Simulation summary

tetragonal AsCsTe2 in P4/mbm, No. 127; DFT (PBEsol); density of electronic states g(E) within roughly 0.2 eV on either side of the Fermi level 0.703 states/eV per atom
orthorhombic Mg2ScTa in Pmm2, No. 25; DFT (r2SCAN); density of electronic states g(E) within roughly 0.2 eV on either side of the Fermi level 0.920 states/eV per atom
L12 NaPb3; DFT (PBE) (remark: doubtful: the k-mesh, or the interpolation on it, may be too coarse); density of electronic states g(E) within roughly 0.2 eV on either side of the Fermi level 0.507 states/eV per atom
orthorhombic GaIn2Se3 in Immm, No. 71; LAK; density of electronic states g(E) within roughly 0.2 eV on either side of the Fermi level 0.281 states/eV per atom
rhombohedral AsCdGeP in R3m, No. 160, -1% uniaxial strain along [0001]; DFT-LDA; density of electronic states g(E) within roughly 0.2 eV on either side of the Fermi level 0.346 states/eV per atom
trigonal Co2NiSi6 in P-3m1, No. 164, +2.4% biaxial strain in the (11-20) plane, other dimensions held; DFT (PBE); density of electronic states g(E) within roughly 0.2 eV on either side of the Fermi level 0.261 states/eV per atom; direction-averaged in-plane stress σip (positive for tension) 8.396 GPa
trigonal HfN3SiZr in P3m1, No. 156; DFT (PBE); density of electronic states g(E) within roughly 0.2 eV on either side of the Fermi level 0.335 states/eV per atom
hexagonal ReTe4W in P-6m2, No. 187; rev-vdW-DF2; density of electronic states g(E) within roughly 0.2 eV on either side of the Fermi level 0.600 states/eV per atom; arithmetic mean of the Voigt and Reuss shear moduli 18.89 GPa; Hill-averaged Young's modulus 47.61 GPa; elastic stiffness constant C11 69.09 GPa; elastic stiffness constant C12 39.01 GPa; elastic stiffness constant C13 12.62 GPa
CsCl-type InRh; DFT (r2SCAN); density of electronic states g(E) within roughly 0.2 eV on either side of the Fermi level 0.521 states/eV per atom; Fermi velocity averaged over the Fermi surface 3.992 10⁵ m/s
WN in P63mc, +1% biaxial strain in the (0001) plane; DFT-LDA; density of electronic states g(E) within roughly 0.2 eV on either side of the Fermi level 0.720 states/eV per atom; Fermi velocity averaged over the Fermi surface 3.763 10⁵ m/s
orthorhombic Si4TiZr in Amm2, No. 38, +3% biaxial strain in the (001) plane, other dimensions held; DFT (r2SCAN); density of electronic states g(E) within roughly 0.2 eV on either side of the Fermi level 0.240 states/eV per atom
rhombohedral C4HfMoTa2 in R3m, No. 160, +3% uniaxial strain along [1-100], other dimensions held; WC; density of electronic states g(E) within roughly 0.2 eV on either side of the Fermi level 0.341 states/eV per atom
rhombohedral BiFe2O6Ti in R3, No. 146, at 3 GPa; DFT (PBE); density of electronic states g(E) within roughly 0.2 eV on either side of the Fermi level 0.742 states/eV per atom; largest local magnetic moment (spin contribution) 3.592 μ_B
orthorhombic Cd2Mg2S3Te in Pmmm, No. 47, at 8 GPa; DFT (PBEsol); density of electronic states g(E) within roughly 0.2 eV on either side of the Fermi level 0.078 states/eV per atom
Pd in Fm-3m; AM05; density of electronic states g(E) within roughly 0.2 eV on either side of the Fermi level 2.129 states/eV per atom; Fermi velocity averaged over the Fermi surface 2.998 10⁵ m/s; arithmetic mean of the Voigt and Reuss shear moduli 55.54 GPa; Hill-averaged Young's modulus 152.9 GPa; elastic stiffness constant C11 249.1 GPa; elastic stiffness constant C12 186.2 GPa; vs expt.: shear modulus = 48.1 GPa (293 K), Young's modulus = 123 GPa (fcc), C11 = 234.1 GPa, C12 = 176 GPa (cubic, single crystal)
tetragonal ZnO (zinc monoxide) in P42/mmc, No. 131; optB88-vdW (remark: doubtful); density of electronic states g(E) within roughly 0.2 eV on either side of the Fermi level 0.030 states/eV per atom
NbS2Se2W, 2D sheet; DFT (PBE); density of electronic states g(E) within roughly 0.2 eV on either side of the Fermi level 0.418 states/eV per atom
hexagonal COTa2 in P-6m2, No. 187; DFT (r2SCAN); density of electronic states g(E) within roughly 0.2 eV on either side of the Fermi level 0.036 states/eV per atom
Hf2ZrSe3Te3 in P3m1, +0.5% biaxial strain in the (0001) plane; LDA+SOC; density of electronic states g(E) within roughly 0.2 eV on either side of the Fermi level 0.256 states/eV per atom
rhombohedral CoCu2Ni2 in R3m, No. 160, -0.75% biaxial strain in the (0001) plane; DFT (PBEsol); density of electronic states g(E) within roughly 0.2 eV on either side of the Fermi level 0.941 states/eV per atom; spin polarisation in the vicinity of the Fermi level -51.57 %; largest local magnetic moment (spin contribution) 1.616 μ_B; strain energy 1.601 meV per atom; direction-averaged in-plane stress σip (positive for tension) -3.345 GPa
hexagonal CuGeIn2O6 in P-6m2, No. 187, +3% biaxial strain in the (11-20) plane, other dimensions held; DFT-LDA (remark: doubtful); density of electronic states g(E) within roughly 0.2 eV on either side of the Fermi level 0.151 states/eV per atom; spin polarisation in the vicinity of the Fermi level -6.43 %; strain energy 22.13 meV per atom
cubic C3GeTa4 in P-43m, No. 215; DFT-LDA; density of electronic states g(E) within roughly 0.2 eV on either side of the Fermi level 0.374 states/eV per atom
trigonal BGaNP in P3m1, No. 156; PBE+D3(BJ); density of electronic states g(E) within roughly 0.2 eV on either side of the Fermi level 0.219 states/eV per atom
cubic Laves phase SrPd2 in Fd-3m; DFT (r2SCAN); density of electronic states g(E) within roughly 0.2 eV on either side of the Fermi level 0.371 states/eV per atom
Heusler MnRu2Si, +1.5% biaxial strain in the (001) plane; RPBE; density of electronic states g(E) within roughly 0.2 eV on either side of the Fermi level 0.578 states/eV per atom; Fermi velocity averaged over the Fermi surface 2.952 10⁵ m/s; spin polarisation in the vicinity of the Fermi level 95.47 %; largest local magnetic moment (spin contribution) 2.842 μ_B
TiCo2Mn in Fm-3m; DFT-LDA; density of electronic states g(E) within roughly 0.2 eV on either side of the Fermi level 0.561 states/eV per atom; Fermi velocity averaged over the Fermi surface 2.567 10⁵ m/s; spin polarisation in the vicinity of the Fermi level 23.88 %; largest local magnetic moment (spin contribution) 2.835 μ_B
hexagonal MoReS4 in P-6m2, No. 187; DFT (r2SCAN); density of electronic states g(E) within roughly 0.2 eV on either side of the Fermi level 0.559 states/eV per atom
FeCoNi2 in Pmmm, -2% biaxial strain in the (001) plane; revPBE; density of electronic states g(E) within roughly 0.2 eV on either side of the Fermi level 0.804 states/eV per atom; Fermi velocity averaged over the Fermi surface 2.935 10⁵ m/s; spin polarisation in the vicinity of the Fermi level -63.62 %; largest local magnetic moment (spin contribution) 2.635 μ_B
tetragonal SSiSn in P4/nmm, No. 129; DFT (PBE) (remark: doubtful: it relaxed to a cell whose proportions differ from the given one's by over 8%); density of electronic states g(E) within roughly 0.2 eV on either side of the Fermi level 0.265 states/eV per atom
trigonal Co2W in P-3m1, No. 164, on the lattice of WMo2; DFT (PBE); density of electronic states g(E) within roughly 0.2 eV on either side of the Fermi level 1.559 states/eV per atom; spin polarisation in the vicinity of the Fermi level -60.56 %; largest local magnetic moment (spin contribution) 1.534 μ_B
rock-salt zinc monosulfide in Fm-3m, No. 225; PBE+D3(BJ) (remark: doubtful); density of electronic states g(E) within roughly 0.2 eV on either side of the Fermi level 0.119 states/eV per atom
B2 nickel monoaluminide, at 4 GPa; DFT (r2SCAN); density of electronic states g(E) within roughly 0.2 eV on either side of the Fermi level 0.388 states/eV per atom; Fermi velocity averaged over the Fermi surface 7.718 10⁵ m/s; m.p. 2247 K; vs expt.: NiAl (Pm-3m) at ambient pressure: melting point = 1955 K (differential thermal analysis)